Calculated properties

| Crystal | Symmetry | System | expt. | Theory | Remark | Result |
|---|---|---|---|---|---|---|
| ordered W0.5Mo0.5S2 | Pm | +2.4% biaxial strain in the (001) plane | - | PBE+D3(BJ) | - | N(E) within ~0.4 eV of E_F 0.313 states/eV per atom; E_strained − E_unstrained 11.91 meV atom⁻¹; average in-plane stress (tensile positive) 4.470 GPa |
| TiZrPbCaO6 | Pm | +2% biaxial strain in the (010) plane | - | PBE | doubtful | direction-averaged hole mass m_h (harmonic mean) 1.944 m_0 |
| NbLiNaSe2 | P3m1 | - | - | r2SCAN | doubtful: it includes the strain energy of another functional's geometry | formation energy -0.81 eV/atom |
| NbTiSr2O6 | P4/mmm | +2.4% uniaxial strain along [110] | - | r2SCAN | - | N(E) within ~0.2 eV of E_F 0.203 states/eV per atom; E_strained − E_unstrained 5.404 meV atom⁻¹; σ_uniaxial (tensile > 0) 5.938 GPa |
| AlNa3CSe | Ima2 | +2% biaxial strain in the (001) plane, other dimensions held | - | WC | - | direction-averaged hole mass m_h (harmonic mean) 1.724 m_0 |
| B2 TiRu | Pm-3m | - | - | PBE | - | N(E) within ~0.2 eV of E_F 0.272 states/eV per atom; average Fermi velocity 6.330 10⁵ m/s |
| AlGaIn2O6 | P-6m2 | - | - | SevenNet-l3i5 (machine-learned potential) | - | stiffness matrix element C44 95.68 GPa |
| ordered Sn0.25Si0.75O2 | Fmm2 | - | - | MACE-MPA-0 (machine-learned potential) | without LO-TO splitting | highest Γ-point phonon frequency 1154 cm^-1 |
| VMoS3Se | P3m1 | on the lattice of TaMoS3Se | - | PBE+D3(BJ) | - | magnetic moment 0.14 μ_B/atom |
| CdSnO2 | P4mm | at 4 GPa | - | optB88-vdW | - | atomic volume 15.6 A^3/atom |
| Li7TaO6 | R3 | - | - | vdW-DF2 | - | theoretical minimum direct energy gap 4.791 eV |
| CoNi3SiV3 | Pm | - | - | MACE-MPA-0 (machine-learned potential) | - | atomic volume 11.6 A^3/atom |
| Ta2ZrHfO8 | Pm | - | - | PBEsol | - | theoretical E_gap 0.00 eV |
| ordered In0.75Ga0.25P | P-43m | on the lattice of In3GaAs4 | - | PET-OMat-S (machine-learned potential) | - | bulk elastic modulus 32 GPa |
| Zn3K2N2Te | P6/mmm | - | - | LDA | - | atomic volume 23.7 A^3/atom |
| VN | Fm-3m | - | shear modulus = 142 GPa (NaCl type), Young's modulus = 357 GPa (NaCl type); VN (Fm-3m): C11 = 533 GPa (film, line-focus acoustic microscopy); VN (cubic, Fm-3m): C12 = 121 GPa (epitaxial single-crystal film on MgO(001), 1.2 um thick, SAW velocity directional variation), C44 = 132 GPa (epitaxial single-crystal film on MgO(001), 2.6 um thick, SAW velocity directional variation) | PBE | - | N(E) within ~0.2 eV of E_F 0.859 states/eV per atom; Voigt–Reuss–Hill shear modulus 158.5 GPa; E_VRH 407.1 GPa; stiffness matrix element C11 618.0 GPa; stiffness matrix element C12 162.3 GPa; stiffness matrix element C44 123.9 GPa |
| 1T-PtSe2 | - | -2.25% biaxial strain in the (0001) plane | - | PBE+D3(BJ) | - | N(E) within ~0.2 eV of E_F 0.238 states/eV per atom; average Fermi velocity 4.451 10⁵ m/s; E_strained − E_unstrained 12.31 meV atom⁻¹; average in-plane stress (tensile positive) -4.418 GPa |
| Sr2H3NO6 | P-62m | - | - | LDA | - | effective mass of electrons 2.31 m_0 |
| MoZn7 | Fm-3m | - | - | PBEsol | - | atomic volume 14.0 A^3/atom |
| Ge | - | sheet | - | PBE | - | WF 4.73 eV |
| hcp Al | - | -0.8% biaxial strain in the (0001) plane | - | MEAM (force field) | without LO-TO splitting | highest Γ-point phonon frequency 294 cm^-1 |
| cuprite (Cu2O) | - | +2.4% biaxial strain in the (001) plane, other dimensions held | unstrained Cu2O (cuprite, Pn-3m): highest zone-centre phonon = 605 cm⁻¹ (single crystal, infrared reflectance with Kramers-Kronig transformation) | PBEsol | without LO-TO splitting | highest Γ-point phonon frequency 611 cm^-1 |
| NbWS2Te2 | - | sheet | - | PW91 | - | theoretical E_gap 0.00 eV |
| Rh4PdNiS8 | F-43m | -2.4% biaxial strain in the (001) plane | - | PBEsol | - | N(E) within ~0.4 eV of E_F 0.592 states/eV per atom |
| L12 SnMg3 | - | - | - | LDA | - | N(E) within ~0.2 eV of E_F 0.386 states/eV per atom; average Fermi velocity 9.777 10⁵ m/s; Voigt–Reuss–Hill shear modulus 29.61 GPa; E_VRH 74.72 GPa; stiffness matrix element C11 95.25 GPa; stiffness matrix element C12 30.78 GPa |
| AlGaAg2O4 | P-3m1 | - | - | PBEsol | - | density 6.817 g cm⁻³; nearest-neighbor distance averaged over all atoms 1.992 Å; unit cell dimension a 2.934 Å; lattice parameter c 12.30 Å; average Ag-site bond length (2 nearest neighbors) 2.089 Å |
| corundum-type In2O3 | R-3c | +0.5% biaxial strain in the (10-10) plane | unstrained In2O3 (cubic, Ia-3): band gap = 2.8 eV | PBE | - | theoretical minimum direct energy gap 0.974 eV |
| ordered HgSe0.75Te0.25 | P3m1 | - | - | PBEsol | doubtful | formation energy -0.20 eV/atom |
| ZrMoN2 | P-6m2 | - | - | MACE-MPA-0 (machine-learned potential) | - | stiffness matrix element C44 39.73 GPa |
| InAu4 | P-6m2 | - | - | PBE+D4 | doubtful: it includes the strain energy of another functional's geometry | formation energy 0.03 eV/atom |
| Sn3Cd3SSe5 | P3m1 | - | - | LAK | - | direction-averaged hole mass m_h (harmonic mean) 0.983 m_0 |
| MoNbS4 | - | sheet | - | LDA | - | N(E) within ~0.2 eV of E_F 0.499 states/eV per atom |